ordered InAs0.6Sb0.4 in Imm2
functional: PET-MAD-S 1.6 (machine-learned potential)
lowest zone-centre optic mode frequency (negative when imaginary): 39.25 1/cm
κl,avg (300 K): 9.802 W m-1 K-1
Tr(κL)/3 at 300 K with zero isotopic mass variance: 9.823 W m-1 K-1

CdS in P42/mnm
functional: GAM
atomic volume: 28 Å³ per atom
experimental value: CdS (F-43m): volume = 24.81 Å³/atom (diffraction)

Ag2InAlTe2Se2 in P1
functional: hybrid DFT (HSE06)
lowest zone-centre optic mode frequency (negative when imaginary): 32.24 1/cm

ordered Si0.5Ge0.5 in P-6m2, [0001], [11-20] shear strain component = +2.4%
functional: Tersoff (force field)
remark: without LO-TO splitting
highest phonon wavenumber at q = 0 (without LO–TO splitting): 503 1/cm
experimental value: Si0.5Ge0.5 (diamond-type random alloy, Fd-3m): highest zone-centre phonon = 490 cm⁻¹ (film, 300 K, Raman scattering)

indium gallium zinc oxide InGaZnO4 in R3m, uniaxial strain ε = +0.75% along [1-100]
functional: DFT (r2SCAN)
unit-cell parameter a: 3.327 Å
unit-cell parameter c: 25.71 Å
density: 6.381 g/cm3
average nearest-neighbour interatomic distance: 1.981 Å
distance from oxygen to the closest atom in its first coordination shell: 1.914 Å
maximum first-shell bond length around oxygen: 2.200 Å
experimental value: InGaZnO4 (amorphous): density = 5.9 g/cm³ (film, X-ray reflectivity)

tantalum niobium molybdenum carbide TaNbMo2C2 in P3m1
functional: MACE-MPA-0 (machine-learned potential)
remark: without LO-TO splitting
highest phonon wavenumber at q = 0 (without LO–TO splitting): 499 1/cm

Zr-Ru-Fe-Sn compound ZrRuFeSn in F-43m, +2.4% strain along [110], no Poisson relaxation
functional: DFT (PBEsol)
electronic DOS in a window of about ±0.2 eV centered on the Fermi energy: 0.184 states/eV per atom
mean Fermi speed: 1.988 10⁵ m/s
E_strain: 8.963 meV/atom
uniaxial stress (tension positive): 7.446 GPa

CsK2OCl in P4/mbm
functional: DFT (r2SCAN)
Debye temperature (elastic): 206.7 K

D022-TiGa3
functional: rev-vdW-DF2
electronic DOS in a window of about ±0.2 eV centered on the Fermi energy: 0.359 states/eV per atom
mean Fermi speed: 5.553 10⁵ m/s

ordered GaAs0.5Sb0.5 in P3m1, uniaxial strain ε = +1.2% along [11-20]
functional: hybrid DFT (HSE06)
atomic volume: 26 Å³ per atom

cesium lithium tin sulfide CsLiSnS2 in C2/m
functional: DFT (r2SCAN)
atomic volume: 29 Å³ per atom

Ge2As2S2Te3 in R3m
functional: rVV10
E_form: -0.1 eV per atom

In2Si2O7 in C2/m, uniaxial strain ε = -2% along [001]
functional: SOGGA
remark: without LO-TO splitting
highest phonon wavenumber at q = 0 (without LO–TO splitting): 1140 1/cm
experimental value: unstrained In2Si2O7 (C2/m): highest zone-centre phonon = 1175 cm⁻¹ (infrared spectroscopy)

ZrZnGa2 in P4/mmm, at 1.5 GPa
functional: HISS
remark: without LO-TO splitting
highest phonon wavenumber at q = 0 (without LO–TO splitting): 254 1/cm

beta-cristobalite-type GeO2 in I-42d, +2.4% uniaxial strain along [001]
functional: DD-RSH-CAM
calculated band-gap energy: 8.6 eV
experimental value: unstrained GeO2 (rutile, P42/mnm): band gap = 4.6 eV

barium silver phosphide BaAgP in P-6m2, uniaxial strain ε = -3% along [0001]
functional: DFT (PBEsol)
atomic volume: 25 Å³ per atom
experimental value: unstrained BaAgP (P63/mmc): volume = 25.76 Å³/atom (diffraction)

Sc-Ir-Cu compound Sc2IrCu in Fm-3m
functional: DFT (PBEsol)
atomic volume: 16 Å³ per atom

HfOTe in P4/nmm
functional: PBEsol on HSE06 bands + spin-orbit coupling
μp at 300 K (isotropic average): 117.8 cm²/Vs
hole drift mobility μp (⊥ c, T = 300 K): 150.4 cm²/Vs
μh (∥ c, 300 K): 52.72 cm²/Vs

zirconium molybdenum selenide ZrMoSe4 in P-6m2, using the TiMoSe4 cell parameters
functional: PBEsol+DMFT
largest long-lived d-shell local moment in the paramagnetic state: 0.000 μ_B
maximum short-time (τ = 0) d-shell moment: 1.770 μ_B

Rb3Sc3TeSe5 in Cm
functional: DFT (r2SCAN)
hole effective mass (harmonic mean over directions): 0.414 m0
maximum zone-centre vibrational frequency of the computational cell: 267.8 1/cm
E_mix (ref. RbScTe2 and RbScSe2, both R-3m): 10.69 meV/atom

sodium indium sulfide NaInS2 in P3m1
functional: DFT (r2SCAN)
remark: doubtful
hole effective mass (harmonic mean over directions): 0.752 m0

VPd3 in Pm-3m, +1.5% uniaxial strain along [111]
functional: hybrid DFT (HSE06)
remark: not the ground state; doubtful; without LO-TO splitting
highest phonon wavenumber at q = 0 (without LO–TO splitting): 203 1/cm

Sc4P3Se in I4/mmm
functional: HSE12s
calculated band-gap energy: 0.0 eV

scandium aluminum nitride Sc5AlN6 in Cmmm
functional: hybrid DFT (HSE06)
bulk modulus B0: 220 GPa